DFT results

Formula  Symmetry  Method  V/N [Å3/atom]  observed
B20 CoSi  P213  MS2  10.5  -
Pd3Si  Pnma  PBE0  14.5  -
orthorhombic Ca<sub>2</sub>Fe<sub>2</sub>O<sub>5</sub>  No. 62  r2SCAN+U, at 300 K with vibrations  12.6  volume = 12.40 Å³/atom (diffraction)
orthorhombic LaAl  No. 63  SCAN  26.4  -
hcp Zn  -  vdW-DF-cx  14.4  volume = 15.21 Å³/atom (diffraction)
orthorhombic FeSiO<sub>3</sub>  No. 61  r2SCAN+U  11.0  volume = 10.94 Å³/atom (297 K, diffraction)
Pd2TiIn  Fm-3m  AM05  16.0  -
ScRh3  Pm-3m  B3LYP  15.3  volume = 14.93 Å³/atom (diffraction)
chalcopyrite AgAlS2  I-42d  r²SCAN  21.2  volume = 20.80 Å³/atom (diffraction)
orthorhombic GdScS<sub>3</sub>  No. 62  vdW-DF3-opt2  21.1  volume = 21.24 Å³/atom (diffraction)
CrVO4-type InVO<sub>4</sub>  -  PBE+U  14.2  volume = 13.53 Å³/atom (diffraction)
Heusler Ru<sub>2</sub>MnGa  No. 225  GGA-PBEsol  12.9  -